Compound & Symmetry & System & Functional & Result & measured \\
\hline
ScInAl2N4 & Pm & - & PBE & computed E$_{gap}$ 2.27 eV & - \\
hexagonal Sn$_{3}$Ge$_{3}$N$_{8}$ & P$\bar{6}$, hexagonal & -2% biaxial strain in the (0001) plane & PBEsol & computed E$_{g}$^dir 0.884 eV & - \\
AgLiNb2O6 & R3 & - & SevenNet-0 (machine-learned potential) & E$_{form}$ -2.14 eV per atom & - \\
1T-platinum diselenide & P$\bar{3}$m1, trigonal & - & optB88-vdW & atomic volume 21.8 Å^3/atom & volume 20.18 Å³/atom (diffraction) \\